DFT results

* La2ScNb in Pmm2: MACE-MPA-0 (machine-learned potential) (remark: doubtful: it relaxed to a cell whose proportions differ from the given one's by over 8%) volume 27 Å³/atom
* Zn2HgCdS4 in No. 8, (010) biaxial strain, ε = -1.2%: PET-OMat-S+D3(BJ) (machine-learned potential) volume 22 Å³/atom
* PbZrO3 in Amm2, -3% biaxial strain in the (100) plane: PET-MAD-S 1.6 (machine-learned potential) volume 14 Å³/atom [experimental value: unstrained PbZrO3 (Amm2): volume 14.36 Å³/atom (diffraction)]
* B3PSb2 in No. 156: r²SCAN volume 16 Å³/atom
* Re2AuCuO8 in No. 82: SevenNet-l3i5 (machine-learned potential) volume 14 Å³/atom
* VCoSi in F-43m, +1% biaxial strain in the (001) plane: PET-OMat-S (machine-learned potential) volume 13 Å³/atom [experimental value: unstrained VCoSi (Pnma): volume 12.23 Å³/atom (293 K, diffraction)]
* ordered Mg0.5Zn0.5O in No. 156, (0001) biaxial strain, ε = +0.5%: LDA+U volume 11 Å³/atom
* Zr4HfCN4 in No. 160, (0001) biaxial strain, ε = +3%: PET-MAD-S 1.6 (machine-learned potential) volume 13 Å³/atom